Computed values

When NiAs-type AlAs (space group P63/mmc) (+2% uniaxial strain along [0001]) is calculated with SCAN, the V/N is 18.2 Å³/atom. Experiment gives unstrained AlAs (F-43m) a volume of 22.67 Å³/atom (diffraction). When ZnMgBa$_{6}$O$_{8}$ (space group No. 155) is calculated with rigid-ion Morse (force field), the V/N is 18.9 Å³/atom. When ilmenite-type magnesium metagermanate (space group No. 148) (uniaxially strained by +0.5% along [0001]) is calculated with rigid-ion Morse (force field), the V/N is 10.0 Å³/atom. When unstrained MgGeO3 (R-3) is measured, the volume is 9.67 Å³/atom (diffraction). We ran N12 on HgCd3SeTe3 (space group R3m) and found that its V/N is 33.3 Å³/atom. We ran EAM (force field) on Ag$_{5}$Mg (space group No. 189) and found that its V/N is 17.9 Å³/atom. When ThCu$_{2}$Br$_{6}$ (space group No. 162) is calculated with optB88-vdW, the V/N is 28.0 Å³/atom. When AlGaCaS$_{4}$ (space group No. 63) is calculated with LDA, the V/N is 21.8 Å³/atom. When Ga$_{2}$NSb (space group No. 26) (under 4 GPa) is calculated with r²SCAN, the V/N is 18.0 Å³/atom.